First-principles data

1. ScP2S6 (space group No. 146): r²SCAN+rVV10 (remark: without LO-TO splitting) highest phonon wavenumber at q = 0 (without LO–TO splitting) 572 cm⁻¹
2. double perovskite Cs2NaInF6: r2SCAN (remark: without LO-TO splitting) highest phonon wavenumber at q = 0 (without LO–TO splitting) 479 cm⁻¹
3. yttrium aluminum oxide (Y3AlO6) (space group No. 148): r2SCAN (remark: without LO-TO splitting) highest phonon wavenumber at q = 0 (without LO–TO splitting) 637 cm⁻¹
4. barium erbium nickel oxide (BaEr2NiO5) (space group No. 71): r²SCAN+U (remark: without LO-TO splitting) highest phonon wavenumber at q = 0 (without LO–TO splitting) 796 cm⁻¹
5. Na2Cu2Si4O11·2H2O (space group No. 2): r2SCAN (remark: has imaginary modes; without LO-TO splitting) highest phonon wavenumber at q = 0 (without LO–TO splitting) 3818 cm⁻¹
6. NH4BPO4F (space group No. 198): r2SCAN (remark: has imaginary modes; without LO-TO splitting) highest phonon wavenumber at q = 0 (without LO–TO splitting) 3504 cm⁻¹
7. GaMoO4 (space group I41md): r²SCAN+U (remark: without LO-TO splitting) highest phonon wavenumber at q = 0 (without LO–TO splitting) 842 cm⁻¹
8. cubic Cs2SnBr6: r²SCAN+rVV10 (remark: without LO-TO splitting) highest phonon wavenumber at q = 0 (without LO–TO splitting) 211 cm⁻¹; vs experiment: highest zone-centre phonon = 222 cm⁻¹ (298 K, nu3 (t1u) mode)
9. V5Al2C3 (space group R-3m): r2SCAN (remark: without LO-TO splitting) highest phonon wavenumber at q = 0 (without LO–TO splitting) 704 cm⁻¹
10. sodium praseodymium osmium oxide (NaPr2OsO6) (space group No. 14): r2SCAN (remark: without LO-TO splitting) highest phonon wavenumber at q = 0 (without LO–TO splitting) 704 cm⁻¹
11. TiCoRuAl (space group F-43m): r2SCAN (remark: without LO-TO splitting) highest phonon wavenumber at q = 0 (without LO–TO splitting) 343 cm⁻¹
12. calcium iron nitride (Ca11Fe2N10) (space group No. 8): r2SCAN (remark: without LO-TO splitting) highest phonon wavenumber at q = 0 (without LO–TO splitting) 821 cm⁻¹
13. lead sulfide (PbS3) (space group No. 11): r²SCAN+rVV10 (remark: without LO-TO splitting) highest phonon wavenumber at q = 0 (without LO–TO splitting) 712 cm⁻¹
14. Sm3Sb5O12 (space group No. 217): r2SCAN (remark: without LO-TO splitting) highest phonon wavenumber at q = 0 (without LO–TO splitting) 684 cm⁻¹
15. La4Ti5Si4O22 (space group C2/m): r²SCAN+U (remark: without LO-TO splitting) highest phonon wavenumber at q = 0 (without LO–TO splitting) 1148 cm⁻¹
16. wurtzite MgS (space group No. 186): r2SCAN (remark: without LO-TO splitting) highest phonon wavenumber at q = 0 (without LO–TO splitting) 340 cm⁻¹; vs experiment: MgS (Fm-3m): highest zone-centre phonon = 240 cm⁻¹ (infrared spectroscopy)
17. elpasolite Rb2KGaF6 (space group No. 225): r2SCAN (remark: has imaginary modes; without LO-TO splitting) highest phonon wavenumber at q = 0 (without LO–TO splitting) 549 cm⁻¹
18. barium silver copper fluoride (BaAg2CuF6) (space group No. 14): r2SCAN (remark: has imaginary modes; without LO-TO splitting) highest phonon wavenumber at q = 0 (without LO–TO splitting) 481 cm⁻¹
19. Cs4Bi2CdCl12 (space group R-3m): r²SCAN+rVV10 (remark: without LO-TO splitting) highest phonon wavenumber at q = 0 (without LO–TO splitting) 297 cm⁻¹; vs experiment: highest zone-centre phonon = 291 cm⁻¹ (powder, Raman)
20. CsNaGeF6 (space group No. 57): r2SCAN (remark: without LO-TO splitting) highest phonon wavenumber at q = 0 (without LO–TO splitting) 623 cm⁻¹
21. Ba2FeScO6 (space group Fm-3m): r²SCAN+U (remark: without LO-TO splitting) highest phonon wavenumber at q = 0 (without LO–TO splitting) 670 cm⁻¹
22. bismuth tin selenide (Bi6SnSe10) (space group No. 166): r²SCAN+rVV10 (remark: without LO-TO splitting) highest phonon wavenumber at q = 0 (without LO–TO splitting) 182 cm⁻¹
23. YbOBr (space group No. 129): r²SCAN+rVV10 (remark: without LO-TO splitting) highest phonon wavenumber at q = 0 (without LO–TO splitting) 553 cm⁻¹
24. intermetallic Ca2ZnBi2 (space group No. 36): r²SCAN+rVV10 (remark: without LO-TO splitting) highest phonon wavenumber at q = 0 (without LO–TO splitting) 234 cm⁻¹